With WC, we obtain for mercuric molybdate (C2/c, No. 15) (uniaxial strain ∥ [100]: +1.6%) an average volume per atom of 13 Å^3/atom. In experiments on unstrained HgMoO4 (C2/c), the volume is 13.58 Å³/atom (diffraction). Calculations on BiSbS2Te (P2/m) with r2SCAN+D3(BJ) yield an average volume per atom of 28 Å^3/atom. Calculations on Mo1 O6 Si1 Sn2 (R3, No. 146) with rVV10 yield an average volume per atom of 15 Å^3/atom. Calculations on Pt1 Rh2 Ru1 (I4/mmm, No. 139) with AM05 yield an average volume per atom of 14 Å^3/atom. With PBEsol, we obtain for Rh1 S2 Te1 (C2/m, No. 12) an average volume per atom of 21 Å^3/atom. Calculations on S3 Se1 Zr2 (Pm, No. 6) with HSE06+D3(BJ) yield an average volume per atom of 22 Å^3/atom. With HSE06, we obtain for InGa5As6 (P31m) (+1.5% uniaxial strain along [11-20]) an average volume per atom of 24 Å^3/atom. Calculations on Hg1 Li2 Si1 Te4 (I-42m, No. 121) with PBEsol yield an average volume per atom of 30 Å^3/atom.